formula	symmetry	theory	bulk modulus B [GPa]	experiment
In2PAs	P-4m2	DFT (PBEsol)	60	-
Hf2PbSrO6	P4/mmm	MACE-MPA-0 (machine-learned potential)	168	-
Ge4C	C2/m	GFN1-xTB (tight binding)	87	-
galena (lead(II) sulfide)	Fm-3m	r2SCAN+rVV10	61	bulk modulus = 59.3 GPa (galena)
AlGa2In3As6	P3m1	DFT (PBEsol)	61	-
Cd4SSeTe2	Pm	Stillinger-Weber (force field)	48	-
B2 CoFe	Pm-3m	r2SCAN+rVV10	203	bulk modulus = 188 GPa (300 K)
NaZrS2	R3m	DFT (PBE)	60	-